{"formula": "anatase HfO2", "sg": "I41/amd", "xc": "rVV10", "mean atomic volume [Å^3/atom]": 14.3, "experimental value": "HfO2 (P21/c): volume = 11.53 Å³/atom (diffraction)"}
{"formula": "Li₂BaSrCl₆", "sg": "P4/mmm", "xc": "PET-MAD-S 1.6 (machine-learned potential)", "remark": "without LO-TO splitting", "highest Γ-point phonon frequency [1/cm]": 372}
{"formula": "InGaAl₄N₆", "sg": "Cm", "case": "(100) in-plane biaxial strain of -0.8%", "xc": "HSE06@PBE", "theoretical band gap [eV]": 3.73}
{"formula": "SrLa", "sg": "P6̄m2", "xc": "AM05", "theoretical band gap [eV]": 0.00}
{"formula": "InAl₂GaO₆", "sg": "Cm", "xc": "DFT (PBE)", "remark": "doubtful", "harmonic mean of the directional hole effective masses [m_0]": 3.617}
{"formula": "Sr2HfRuO6", "sg": "C2/m", "case": "+1% biaxial strain in the (100) plane, other dimensions held", "xc": "DFT (PBE)", "N(E) within ~0.2 eV of EF [states/eV per atom]": 0.268, "spin polarization around the Fermi energy [%]": -98.80, "highest spin moment of any atom [μ_B]": 1.456}
{"formula": "Pt₅InAs", "sg": "P4/mmm", "case": "at the lattice parameters of Pt₅InSi", "xc": "r2SCAN meta-GGA", "N(E) within ~0.2 eV of EF [states/eV per atom]": 0.175}
{"formula": "MgZn3O4", "sg": "P-43m", "xc": "DFT (PBEsol)", "mean atomic volume [Å^3/atom]": 11.8}
{"formula": "MnFe", "sg": "Pm-3m", "xc": "DFT (PBE)", "total magnetic moment per atom [μB per atom]": 1.56}
{"formula": "Sb₂Pb₂O₇", "sg": "Fd3̄m", "case": "+1% uniaxial deformation along [110]", "xc": "DFT (PBE)", "remark": "doubtful: the cells may differ in a second way, such as a distortion that only some of them made, so their differences needn't come from the stated change", "N(E) within ~0.4 eV of EF [states/eV per atom]": 0.212}
{"formula": "HfVNb2Si8", "sg": "Imm2", "xc": "MACE-MPA-0 (machine-learned potential)", "formation energy [eV atom⁻¹]": -0.44}
{"formula": "AuCuAl₂O₄", "sg": "P6̄m2", "xc": "DFT (PBE)", "electron effective mass [m_0]": 0.66}
{"formula": "LuIn₃", "sg": "Pm3̄m", "case": "(001) in-plane biaxial strain of -3.6%", "xc": "CHGNet 0.3.0 (machine-learned potential)", "mean atomic volume [Å^3/atom]": 24.3, "experimental value": "unstrained LuIn3 (Pm-3m): volume = 23.59 Å³/atom (diffraction)"}
{"formula": "BaSnO₃", "sg": "P6₃/mmc", "xc": "DFT (PBEsol)", "theoretical band gap [eV]": 2.60, "experimental value": "BaSnO3 (perovskite, Pm-3m): band gap = 3.1 eV"}
{"formula": "RhMg", "sg": "Pm3̄m", "case": "at the lattice parameters of RhAl", "xc": "DFT (PBE)", "theoretical band gap [eV]": 0.00}
{"formula": "ordered GaSe₀.₇₅S₀.₂₅", "sg": "P3m1", "case": "(0001) in-plane biaxial strain of -3.6%", "xc": "PBE0@PBE", "theoretical direct band gap [eV]": 3.349}